Simulation summary

Task: estimate the PET-OMat-S (machine-learned potential) result for Ba₂CuGe₂O₇ (P-42₁m).
Answer: cell volume per atom 17.0 Å³/atom

Task: estimate the HSE result for Ca₂YS₃ (P-3m1).
Answer: cell volume per atom 22.1 Å³/atom

Task: estimate the GFN1-xTB (tight binding) result for Ge₃Si₂C (Cm).
Answer: cell volume per atom 18.8 Å³/atom

Q: What does GGA-PBEsol give for Mn₃HgS₄ (Pmm2) (remark: not the ground state)?
A: The cell volume per atom is 22.1 Å³/atom.

Q: What does r²SCAN give for Ru₃Cu₄ (R3m)?
A: The cell volume per atom is 12.6 Å³/atom.

Task: estimate the r²SCAN result for ordered TaMo₀.₅W₀.₅SiC₃ (Cm) (ε_biax = +1.2% in the (001) plane).
Answer: cell volume per atom 12.5 Å³/atom

Q: What does r²SCAN give for Ti₆IrNi (Pm-3)?
A: The cell volume per atom is 15.3 Å³/atom.

Q: What does PET-MAD-S 1.6+D3(BJ) (machine-learned potential) give for IrSF (P3m1)?
A: The cell volume per atom is 15.6 Å³/atom.

Q: What does LDA give for C₂H₄Sb₄ (Cc) (P = 1.5 GPa)?
A: The cell volume per atom is 15.9 Å³/atom.

Q: What does MACE-MPA-0 (machine-learned potential) give for CoPdNi₃ (Imm2) (uniaxial [001] strain of +1.2%)?
A: The cell volume per atom is 12.0 Å³/atom.

Q: What does r²SCAN+D3(BJ) give for C₈H₆N₂S₆ (P2₁/c) (P = 2 GPa)?
A: The cell volume per atom is 12.0 Å³/atom.
Experimentally, C8H6N2S6 (P21/c) at ambient pressure has a volume of 13.60 Å³/atom (150 K, diffraction).

Task: estimate the GGA-PBEsol result for ordered In₀.₂Ga₀.₈As₀.₂P₀.₂Sb₀.₆ (P1) (remark: doubtful: it relaxed to a cell whose proportions differ from the given one's by over 8%).
Answer: cell volume per atom 26.5 Å³/atom

Q: What does optB86b-vdW give for Hf₅NbC₃ (P31m)?
A: The cell volume per atom is 15.8 Å³/atom.

Task: estimate the r²SCAN+D4 result for Ga4AlN2As3 (R3m).
Answer: cell volume per atom 17.5 Å³/atom

Q: What does r²SCAN give for Zr4CrS4 (I4/m)?
A: The cell volume per atom is 19.0 Å³/atom.

Q: What does r²SCAN+rVV10 give for C₉Fe₃O₉Te₂ (P-1) (P = 1 GPa)?
A: The cell volume per atom is 15.2 Å³/atom.
As measured, C9Fe3O9Te2 (P-1) at ambient pressure has a volume of 17.23 Å³/atom (diffraction).

Q: What does GGA-PBEsol give for MoRu2Al6 (Fmmm)?
A: The cell volume per atom is 14.2 Å³/atom.

Task: estimate the GGA-PBEsol result for U₂Pt₂In (P4/mbm) (remark: not the ground state).
Answer: cell volume per atom 21.1 Å³/atom

Q: What does r²SCAN+rVV10 give for C5H8Te3 (C2/c) (at 4 GPa)?
A: The cell volume per atom is 12.0 Å³/atom.

Task: estimate the r²SCAN+rVV10 result for Hf4MoS8Te2 (P3m1).
Answer: cell volume per atom 23.0 Å³/atom

Q: What does SevenNet-0+D3(BJ) (machine-learned potential) give for InBiSb2S3Te3 (Cm) (Cm order with 100% unlike pairs)?
A: The cell volume per atom is 27.8 Å³/atom.

Q: What does PET-OMAD-S (machine-learned potential) give for NiPdAuZn₃ (I4/mmm) (ε_biax = -1.5% in the (110) plane)?
A: The cell volume per atom is 13.3 Å³/atom.

Q: What does rev-vdW-DF2 give for FeGa (Pm-3m)?
A: The cell volume per atom is 11.9 Å³/atom.
Measurements on FeGa (R-3m) find a volume of 13.33 Å³/atom (diffraction).

Task: estimate the r²SCAN-L result for α-Al₄SiC₄.
Answer: cell volume per atom 11.1 Å³/atom
As measured, it has a volume of 11.20 Å³/atom (298 K, diffraction).

Q: What does GGA-PBEsol give for Cs₂NaFeClF₅ (I4mm)?
A: The cell volume per atom is 18.7 Å³/atom.

Task: estimate the PET-OMAD-S (machine-learned potential) result for In₂AlP₂As (P3m1).
Answer: cell volume per atom 24.5 Å³/atom

Task: estimate the rev-vdW-DF2 result for Zr₂TiPtS₈ (P2/m) (uniaxial [010] strain of +3.6%).
Answer: cell volume per atom 21.0 Å³/atom

Q: What does GGA-PBEsol give for CaHg₃STe₃ (Amm2)?
A: The cell volume per atom is 34.2 Å³/atom.

Q: What does GGA-PBEsol give for URh₂Ge₂ (I4/mmm) (uniaxial [100] strain of +1.6%)?
A: The cell volume per atom is 16.9 Å³/atom.

Q: What does GFN1-xTB (tight binding) give for BN (F-43m) (-1% biaxial strain in the (111) plane)?
A: The cell volume per atom is 5.8 Å³/atom.
Experimentally, unstrained BN (F-43m) has a volume of 5.91 Å³/atom (diffraction).

Q: What does HSE give for AgScS₂ (P3m1)?
A: The cell volume per atom is 21.0 Å³/atom.

Q: What does GFN1-xTB (tight binding) give for WSSe (P3m1) (ε_biax = +0.75% in the (0001) plane) (remark: doubtful: it relaxed to a cell whose proportions differ from the given one's by over 8%)?
A: The cell volume per atom is 17.9 Å³/atom.